First-principles data

At the PET-OMAD-S (machine-learned potential) level, LiO (P-62m) (+2% uniaxial strain along [1-100]) shows a cell volume per atom of 8.2 Å³ per atom. When unstrained LiO (P63/mmc) is measured, the volume is 8.47 Å³/atom (diffraction).

According to MACE-MPA-0 (machine-learned potential), Mo2WRh5 (Amm2) has a cell volume per atom of 14.5 Å³ per atom.

According to MACE-MPA-0 (machine-learned potential), MgHg3S4 (I-42m) has a cell volume per atom of 26.1 Å³ per atom.

According to DFT (PBEsol), ZrAgCd2 (P4/mmm) has a cell volume per atom of 19.8 Å³ per atom.